monoclinic Ag3Co3SSe5 (space group Cm) / B3PW91 / computed VBM–CBM gap 0.94 eV
tetragonal AgPdSr2 (space group P4/mmm) / HISS / computed VBM–CBM gap 0.00 eV
monoclinic O6Sr2TiZr (space group Pm) / HSE06 / computed VBM–CBM gap 5.38 eV
Nb5Ni (space group Cmmm), at 5 GPa / vdW-DF3-opt1 / computed VBM–CBM gap 0.00 eV
orthorhombic Ir3Ru (space group Cmmm) / HSEsol+SOC / computed VBM–CBM gap 0.00 eV
TaPt2 (space group I4/mmm) / optB86b-vdW / computed VBM–CBM gap 0.00 eV
CdZn2O3 (space group Cmc21) / HSE06 / computed VBM–CBM gap 1.80 eV
tetragonal Al4Ba2Eu2Ga3In (space group I4mm) / PBEsol / computed VBM–CBM gap 0.00 eV
cubic Al2PtRh (space group Fm-3m) / HSE06 / computed VBM–CBM gap 0.00 eV
tetragonal N2SiSr (space group I-42d), fixed SrGeN2 cell / mBEEF / computed VBM–CBM gap 3.77 eV [observed: unstrained N2SiSr (P21/c): optical gap 4.2 eV (roughly, at an unstated temperature)]
GaAl3N4 (space group P-4m2), +1% biaxial strain in the (100) plane / HSE06 / computed VBM–CBM gap 4.38 eV [observed: Al0.75Ga0.25N (alloy, wurtzite, P63mc): band gap 5.25 eV (film, 300 K, deep-UV photoluminescence)]
tetragonal BeGa2N4Si (space group I-42m) / HSE06 / computed VBM–CBM gap 4.72 eV